{"formula": "ZrTiO4", "sg": "C2/m", "case": "(100) surface, 5.1 Å film", "xc": "PBE+U", "EA [eV]": 2.93}
{"formula": "Al₂O₃ (11-20) surface", "sg": "R3m", "case": "6.0 Å thick film", "xc": "DFT (LDA)", "EA [eV]": 2.87, "lab value": "Al2O3 (phase not stated): electron affinity 1.92 eV"}
{"formula": "InGaSe2", "case": "sheet", "xc": "DFT-PBE", "remark": "doubtful", "EA [eV]": 4.60}
{"formula": "GeSi3", "sg": "P3m1", "case": "(11-20) surface, 3.9 Å film, hydrogen-capped", "xc": "DFT-HSE06", "EA [eV]": 2.33}
{"formula": "cubic Ag2O", "sg": "Pn-3m", "case": "(111) surface, 8.1 Å film", "xc": "BLYP", "EA [eV]": 4.23}
{"formula": "In₂SeTe", "sg": "Cm", "case": "ultrathin sheet, 2 layers thick", "xc": "vdW-DF-cx", "remark": "doubtful", "EA [eV]": 4.21}
{"formula": "PbWS4", "sg": "I41/a", "case": "(001) surface, 15.5 Å film", "xc": "DFT-PBEsol", "EA [eV]": 5.27}
{"formula": "3C-CSi (110) surface", "sg": "F-43m", "case": "H-capped slab of thickness 4.6 Å", "xc": "optB88-vdW", "EA [eV]": 2.59}
{"formula": "GaInO₄Zn (11-20) surface", "sg": "R3m", "case": "6.6 Å thick film", "xc": "PBEsol+D3(BJ)", "EA [eV]": 4.69}
{"formula": "Pb₂SSe (100) surface", "sg": "Pmn2₁", "case": "6.4 Å thick film", "xc": "DFT (LDA)", "EA [eV]": 4.24}
{"formula": "GeSi (11-20) surface", "sg": "R-3m", "case": "H-capped slab of thickness 7.9 Å", "xc": "DFT-PBE", "EA [eV]": 3.50}
{"formula": "Ge₄SSnTe₄ (11-20) surface", "sg": "R3m", "case": "6.3 Å thick film", "xc": "DFT-PBE", "EA [eV]": 4.25}
{"formula": "Al2PAs", "sg": "R3m", "case": "(11-20) surface, 7.9 Å film", "xc": "DFT-PBE", "EA [eV]": 4.27}
{"formula": "alpha-GeSe", "case": "ultrathin sheet, 1L nanosheet", "xc": "HSE06@PBE", "EA [eV]": 3.14, "lab value": "GeSe (Pnma): electron affinity 4.27 eV (ionisation energy less the band gap)"}
{"formula": "hexagonal-diamond Ge (10-10) surface", "sg": "P6₃/mmc", "case": "H-capped slab of thickness 13.9 Å", "xc": "DFT-HSE06", "EA [eV]": 3.45}
{"formula": "Ba₂S₃ (110) surface", "sg": "I4₁md", "case": "8.3 Å thick film", "xc": "DFT (LDA)", "EA [eV]": 2.60}